- NiMgGe2O6(130) surface [C2/c, no. 15]: r²SCAN surface energy 1.11 J/m2
- β-uranium disilicide(10-11) surface [P6/mmm, no. 191]: r²SCAN surface energy 1.07 J/m2
- GaZn2Hf [P4/mmm, no. 123]: r2SCAN+rVV10 bulk modulus 122 GPa
- Ba3Ga4O9 [P-1], temperature: 300, mass of: Ba, mass: 87.6: Boltzmann equation in r2SCAN, with Ba's mass set to 87.6 share of the lattice thermal conductivity that is tunnelling between modes at 300 K by the Boltzmann equation in r2SCAN, with one element's mass changed 25.78 %, share of the heat-carrying phonons' scattering that is by four-phonon collisions at 300 K by the Boltzmann equation in r2SCAN, with one element's mass changed 23.2 %, free path beyond which half of the heat is carried at 300 K by the Boltzmann equation in r2SCAN, with one element's mass changed 20.2 nm, lattice thermal conductivity along a at 300 K by the Boltzmann equation in r2SCAN, with one element's mass changed 1.61 W/(m K), lattice thermal conductivity along b at 300 K by the Boltzmann equation in r2SCAN, with one element's mass changed 1.69 W/(m K), lattice thermal conductivity along c at 300 K by the Boltzmann equation in r2SCAN, with one element's mass changed 1.75 W/(m K)
- BiK3O3 [P213, no. 198], gap: G0W0: the Bethe-Salpeter equation (on r2SCAN's bands) binding energy of the lowest singlet exciton by the Bethe-Salpeter equation 1.372 eV, height of the first bright exciton above the lowest singlet 0.000 meV, separation of the lowest singlet from the first that isn't dark 0.000 meV, total oscillator strength of the first bright exciton 0.23 per nm³, best-polarised oscillator strength of the first bright exciton 0.2 per nm³, height of the lowest singlet exciton above the lowest triplet 680.3 meV
- InTe2(021) surface [Cmcm, no. 63]: r²SCAN work function 5.25 eV
- Sn3In2Na [P-3m1, no. 164]: r2SCAN+rVV10 bulk modulus 45 GPa
- Ba2BiInO6 [Fm-3m]: r2SCAN+rVV10 volume 15.0 Å³/atom
- Pt2YSi [Pnma, no. 62]: r²SCAN density 12.07 g/cm³, energy above competing phases -3 meV/atom, cohesive energy 6.28 eV/atom, states at Fermi level 0.37 per eV per atom
- BiSrBaSbO6 [R3, no. 146]: r²SCAN volume 15.3 Å³/atom
- Sc5Si3 [P63/mcm, no. 193]: r2SCAN, for the best-conducting or the mean polarisation (remark: above a zero of ε1 at 0.39 eV that is too damped to count) energy of the lowest plasmon for the best-conducting or the mean polarisation 15.39 eV
- BeLiAs [P4/nmm, no. 129]: r²SCAN energy of formation -0.58 eV/atom
- Ag2SiTe2Se [Cmc21, no. 36]: r²SCAN volume 28.4 Å³/atom
- Th2N2Te [I4/mmm, no. 139]: r2SCAN, at 300 K with vibrations volume at 300 K with vibrations by r2SCAN 22.42 Å³ per atom; vs measured: volume 21.81 Å³/atom (diffraction)
- CaO2 [Pa-3]: r²SCAN volume 13.2 Å³/atom
- D023 ZrAl3 [I4/mmm], (001) surface: r²SCAN surface energy 1.70 J/m2